[LDA] rock-salt sodium fluoride: Poisson's ratio (Hill average) = 0.249, longitudinal speed of sound in a polycrystal = 6.067 km/s, transverse speed of sound in a polycrystal = 3.507 km/s, elastic Debye temperature = 512.6 K [expt.: Poisson's ratio 0.24 (cubic, 293 K, polycrystal average from single-crystal data), longitudinal speed of sound 5.666 km/s (isotropic speed), transverse speed of sound 3.33 km/s (cubic, single crystal, 298 K), Debye temperature 492 K (cubic, single crystal)]
[PET-OMat-S (machine-learned potential)] Cs3KAg2As2 (Pm, no. 6): shear modulus (Hill average) = 5.67 GPa, Young's modulus (Hill average) = 14.86 GPa, Poisson's ratio (Hill average) = 0.310, longitudinal speed of sound in a polycrystal = 2.139 km/s, transverse speed of sound in a polycrystal = 1.123 km/s, elastic Debye temperature = 112.2 K
[GW (G₀W₀@PBE)] MoSeTe (R3m, no. 160), biaxially strained by +1% in the (0001) plane: calculated smallest direct gap = 1.614 eV
[PBEsol] Cu2SSe (R3m, no. 160): volume = 18.2 Å³/atom
[PBE] MgMnZnN3 (Cc), +1.2% biaxial strain in the (100) plane: volume = 11.9 Å³/atom
[PBE+D3] BiSbO4 (bismuth antimonate) (Cmmm, no. 65), +1.6% uniaxial strain parallel to [001]: volume = 15.0 Å³/atom [expt.: unstrained BiSbO4 (C2/c): volume 12.86 Å³/atom (293 K, diffraction)]
[PBE] Bi2VAsO8 (I-4, no. 82), biaxially strained by -0.8% in the (110) plane: energy relative to the unstrained cell = 1.032 meV/atom, mean in-plane stress, positive in tension = -1.508 GPa
[PBEsol] MgCdZn2O4 (P3m1, no. 156), +2% biaxial (11-20) strain at constant perpendicular cell length: mean distance to the nearest neighbour = 2.017 Å, shortest distance from Mg to its first shell of neighbours = 1.990 Å, longest distance from Mg to its first shell of neighbours = 2.026 Å
[HSE06@PBE] BiGaO3 (R3c, no. 161), -2.25% biaxial (0001) strain at constant perpendicular cell length: calculated smallest direct gap = 4.576 eV
[PBE] sinoite (disilicon dinitride oxide), biaxially strained by +1.2% in the (010) plane: electron effective mass = 0.46 m_e
[revPBE] CrOCl (chromium(III) oxychloride), 2D sheet, +2.4% equibiaxial in-plane strain: largest spin moment on one atom = 3.087 μB
[PBE0] TiSe2O6 (P21/c), +1.6% biaxial strain in the (001) plane, other dimensions held: calculated band gap = 4.61 eV